Calculated properties

## cubic perovskite BTO, under uniaxial strain of +1% in the [110] direction, other dimensions fixed
PBE0 results
computed band gap: 3.8 eV
experiment: unstrained BaTiO3 (Pm-3m): band gap 3.41 eV (thermal gap from high-temperature equilibrium conductivity (above 600 C), conductivity minimum vs PO2)

## Ge2SSe in P21/m
rev-vdW-DF2 results
computed band gap: 0.9 eV
experiment: Ge2SSe (alloy, Pnma): band gap 1.38 eV (polarised absorption and photoreflectance)

## VSnSe4, sheet
DFT (PBE) results
work function: 5.5 eV

## nickel (Ni)
SCAN results
volume: 10 Å³ per atom
experiment: volume 10.94 Å³/atom (293 K, diffraction)

## RbAgIn2Br8 in No. 2
DFT (PBEsol) results
remark: doubtful
hole mass (harmonic mean over directions): 1.536 m_e

## Pb2TiNbO6 in No. 123
PET-OMat-S (machine-learned potential) results
lowest optical phonon at the zone centre (negative if imaginary): -46.60 cm⁻¹

## PtAgCuAl in No. 47, +2% biaxial strain parallel to (001)
PBE+SOC results
density of states within about 0.2 eV of the Fermi level: 0.388 states/eV per atom
mean Fermi velocity: 6.536 10⁵ m/s

## ordered In0.5Ga0.5As0.5Sb0.5 in No. 160
r²SCAN+SOC results
volume: 29 Å³ per atom

## GeBiGaSe4 in No. 119
PET-MAD-S 1.6 (machine-learned potential) results
remark: without LO-TO splitting
highest zone-center phonon frequency: 174 cm⁻¹

## HfZr2S6 in No. 164, -3.6% biaxial strain parallel to (10-10)
vdW-DF-C09 results
computed band gap: 0.0 eV

## LaLuAl2O6 in No. 155, +1.2% biaxial strain parallel to (0001)
HSE06@PBE results
remark: doubtful: the result may have an error that comes from the set-up or the analysis
computed smallest direct gap: 7.112 eV

## vanadium aluminum carbide MAX phase in No. 194
DFT (PBE) results
density of states within about 0.2 eV of the Fermi level: 0.578 states/eV per atom